DFT results

At the EAM (force field) level, alpha-Ta shows a volume of 18.0 A^3/atom. Experimentally, it has a volume of 18.01 Å³/atom (diffraction).
According to DFT-PBEsol, NiIr3 in P4/mmm has a mass per unit volume of 20.01 g/cm³, an avg. NN distance r<sub>NN</sub> of 2.606 Å, a cell length a of 2.692 Å, a lattice constant c of 7.274 Å and an average of the 12 shortest interatomic distances from the Ir site of 2.665 Å.
At the DFT-r2SCAN level, W<sub>2</sub>AgPt in Pmm2 shows a D(E) averaged from about 0.2 eV below to about 0.2 eV above E<sub>F</sub> of 0.488 states/eV per atom, an average Fermi velocity of 4.384 10⁵ m/s, a Voigt–Reuss–Hill shear modulus of 86.21 GPa, an aggregate Young's modulus Y (VRH) of 233.0 GPa, a direction-averaged Drude plasma frequency of 4.696 eV and a directionally averaged resistivity–mean free path product of 12.89 10⁻¹⁶ Ω m².
According to DFT-PBEsol, TiNi<sub>2</sub>Ga in Fm-3m (with the lattice vectors of TiNi<sub>2</sub>Sn) has a D(E) averaged from about 0.2 eV below to about 0.2 eV above E<sub>F</sub> of 0.909 states/eV per atom, an average Fermi velocity of 2.691 10⁵ m/s, a Voigt–Reuss–Hill shear modulus of 30.76 GPa, an aggregate Young's modulus Y (VRH) of 84.09 GPa, a single-crystal elastic constant C11 of 128.5 GPa and a single-crystal elastic constant C12 of 93.53 GPa.